* CaFe2O4-type strontium indium oxide: GGA-PBEsol unit cell dimension a 9.807 Å, unit-cell edge length b 3.275 Å, cell parameter along the c axis 11.501 Å [experiment: a = 9.809, b = 3.265, c = 11.449 Å (diffraction, on the paper's own axes)]